According to HSE06 hybrid DFT, ordered Mg0.5Hg0.25Zn0.25Te [No. 25] has a calculated smallest direct gap of 1.812 eV. According to DFT (PBEsol), Ti3Co2Cu [P-3m1] has a transverse speed of sound in a polycrystal of 2.634 km/s and an elastic Debye temperature of 375.5 K. At the PET-OMat-S (machine-learned potential) level, Ca4La4IrRu [No. 139] (+0.5% isotropic strain within the (001) plane) shows a volume of 37.0 Å³/atom. At the evGW@r2SCAN level, Ba3Ga2O6 [No. 139] shows a calculated smallest direct gap of 3.186 eV. According to HSE12s, Al4NAs2P [No. 160] has a lowest optical phonon at the zone centre (negative if imaginary) of 67.32 cm⁻¹. At the LAK level, TiN [No. 187] shows a volume of 10.1 Å³/atom. Experimentally, TiN (Fm-3m) has a volume of 9.51 Å³/atom (diffraction). According to HSE06 hybrid DFT, Cu2CdI4 [No. 111] (remark: without LO-TO splitting) has a highest zone-center phonon of 140 cm-1. According to PET-OMat-S (machine-learned potential), ordered CaZnSi0.5Ge0.5 [No. 12] has a volume of 21.5 Å³/atom.